DFT results

According to r2SCAN+U, MgNi9Ge2AsO16 (R-3m) has a bulk modulus K of 180 GPa.
At the r2SCAN+rVV10 level, Li2GeSe3 (Cmc21) shows a bulk modulus K of 33 GPa.
According to DFT-r2SCAN, Ba2Pd (P42/mnm) has a bulk modulus K of 20 GPa.
At the DFT-r2SCAN level, PaCoPb (F-43m) shows a bulk modulus K of 127 GPa.
At the DFT-PBEsol level, Sr16Ni13H48 (Fm-3m) shows a bulk modulus K of 73 GPa.
According to DFT-r2SCAN, spinel CdGa2O4 (Fd-3m) has a bulk modulus K of 182 GPa.
According to DFT-r2SCAN, delafossite AgScO2 (R-3m) has a bulk modulus K of 137 GPa.
According to r2SCAN+rVV10, YRu3B2 (P6/mmm) has a bulk modulus K of 241 GPa.
According to DFT-r2SCAN, Ba2TiNb4O9 (P4/mmm) has a bulk modulus K of 195 GPa.
Experiment gives Hf0.5Ti0.5O2 (columbite-type (alpha-PbO2), disordered cations, Pbcn) a bulk modulus of 147 GPa (ceramic, 300 K, high-pressure x-ray diffraction). According to DFT-r2SCAN, ordered Hf0.5Ti0.5O2 (P212121) has a bulk modulus K of 197 GPa.
At the DFT-r2SCAN level, CaMgMnTi3O8 (R3m) shows a bulk modulus K of 152 GPa.
At the DFT-r2SCAN level, SbAs (P213) shows a bulk modulus K of 26 GPa.